Simulation summary

formula; symmetry; case; method; result; lab value
TiAlV2C4; P-1; -; r2SCAN; "lattice constant a 2.961 Å; lattice constant b 5.123 Å; lattice constant c 5.194 Å"; -
trigonal TiTaNb intermetallic; P3m1, no. 156; Sc substitutional on Ti (Sc_Ti), 1 in 9; r2SCAN; "lattice constant a 4.655 Å; lattice constant c 2.859 Å; mean distance from the doped site to its 14 nearest neighbours 3.073 Å; change in volume per atom 1.101 %"; -
orthorhombic TaNi2Te2 (tantalum nickel telluride); Pnma, no. 62; -; r2SCAN+D3(BJ); "lattice constant a 6.408 Å; lattice constant b 3.557 Å; lattice constant c 17.16 Å; density 9.402 g/cm³; mean distance to the nearest neighbour 2.499 Å; mean spacing of the layers 8.579 Å"; a = 6.488, b = 3.566, c = 17.014 Å (diffraction, on the paper's own axes)
tetragonal TaRuCu2 intermetallic; I4/mmm, no. 139; -; r2SCAN; "lattice constant a 3.636 Å; lattice constant c 8.183 Å; density 12.56 g/cm³; mean distance to the nearest neighbour 2.571 Å; shortest distance between two atoms 2.571 Å"; -